First-principles data

formula; space group; case; theory; remark; result; lab value
ordered Mg0.5Zn0.5O; Pmm2; neutral missing O atom (site 2 of 6), supercell of 32 atoms; CAM-B3LYP; -; "computed widest band gap in the vicinity of the Fermi level 5.818 eV; computed energy separation between the highest filled and lowest empty states 5.818 eV"; Mg0.5Zn0.5O (alloy): band gap 4.5 eV (film, metastable solid solution)
ordered Sn0.125Si0.375Ge0.5; Pm; -; LC-ωPBE; -; "computed widest band gap in the vicinity of the Fermi level 4.844 eV; computed energy separation between the highest filled and lowest empty states 4.844 eV"; -
chalcopyrite AgAlSe2; I-42d; Na substituting for Al, 10% Na; HSE06 hybrid DFT; -; "computed widest band gap in the vicinity of the Fermi level 2.090 eV; computed energy separation between the highest filled and lowest empty states 0.000 eV"; undoped AgAlSe2 (I-42d): band gap 2.55 eV
Sr3BeN2O; P4/mmm; neutral Be vacancy, 28-atom cell; HSE06 hybrid DFT; doubtful; computed widest band gap in the vicinity of the Fermi level 1.133 eV; -
NaLaC2O6; Pmc21; Ba substituting for La, 1 in 4; r2SCAN+rVV10; -; "computed widest band gap in the vicinity of the Fermi level 4.798 eV; computed energy separation between the highest filled and lowest empty states 0.000 eV"; -
Zn2CrAl3O8; R-3m; neutral Cr-on-Zn antisite, 28-atom cell; r2SCAN meta-GGA; -; "computed widest band gap in the vicinity of the Fermi level 0.944 eV; computed energy separation between the highest filled and lowest empty states 0.000 eV"; -
AgNCO; P21/m; Ni dopant on an Ag site, 1 in every 8 substituted; DD-RSH-CAM; doubtful; computed widest band gap in the vicinity of the Fermi level 4.376 eV; -
Hg6BeTe7; R3; Zn dopant on a Hg site (site 1 of 2), 1 in every 12 substituted; GW (G0W0@HSE06); -; "computed widest band gap in the vicinity of the Fermi level 0.553 eV; computed energy separation between the highest filled and lowest empty states 0.553 eV"; -
Cd5Hg3Se2Te6; Pmm2; -; HSE06 hybrid DFT; -; "computed widest band gap in the vicinity of the Fermi level 0.674 eV; computed energy separation between the highest filled and lowest empty states 0.674 eV"; -
MnLiPO5; P-1; -; HSE06 hybrid DFT; -; "computed widest band gap in the vicinity of the Fermi level 2.717 eV; computed energy separation between the highest filled and lowest empty states 2.717 eV; largest local spin magnetic moment μ_spin 2.571 Bohr magnetons"; -
Na2MnP2O7; P-1; Cd substituting for Na (5-fold site), 1 in 8; GGA-PBEsol; doubtful; computed widest band gap in the vicinity of the Fermi level 0.841 eV; -
CrScS3; R-3; -; HSE06 hybrid DFT; -; "computed widest band gap in the vicinity of the Fermi level 1.770 eV; computed energy separation between the highest filled and lowest empty states 1.770 eV; largest local spin magnetic moment μ_spin 2.960 Bohr magnetons"; -
InPS2Se2; P1; -; DD-RSH-CAM; -; "computed widest band gap in the vicinity of the Fermi level 3.562 eV; computed energy separation between the highest filled and lowest empty states 3.562 eV"; -
ordered W0.75Mo0.25Se2; P-6m2; -; HSE06+D3(BJ); -; "computed widest band gap in the vicinity of the Fermi level 1.462 eV; computed energy separation between the highest filled and lowest empty states 1.462 eV"; -
Ga2STe2; Imm2; -; r2SCAN meta-GGA; -; "computed widest band gap in the vicinity of the Fermi level 1.859 eV; computed energy separation between the highest filled and lowest empty states 1.859 eV"; -
ordered Mg0.5Zn0.5Te; Pnma; -; sX-LDA; -; "computed widest band gap in the vicinity of the Fermi level 2.275 eV; computed energy separation between the highest filled and lowest empty states 2.275 eV"; -